Calculated properties

formula, symmetry, system, theory, remark, result, experiment
V7Ru, I4/mmm, -1.5% uniaxial strain parallel to [001], r²SCAN, -, mean strain normal to the load axis 0.495 %, -
C16H4F6P2O2, P-1, -, HSE06+D3, doubtful: two programs disagree under rVV10, hole conductivity effective mass (directional harmonic mean) 2.536 m0, -
C7H8S, P21, -, r2SCAN+rVV10, -, hole conductivity effective mass (directional harmonic mean) 4.900 m0, -
C7H10O5, P21, external pressure of 6 GPa, HSE06+D3(BJ), -, cell volume per atom 7.1 Å³/atom, "C7H10O5 (P21) at ambient pressure: volume 8.64 Å³/atom (293 K, diffraction)"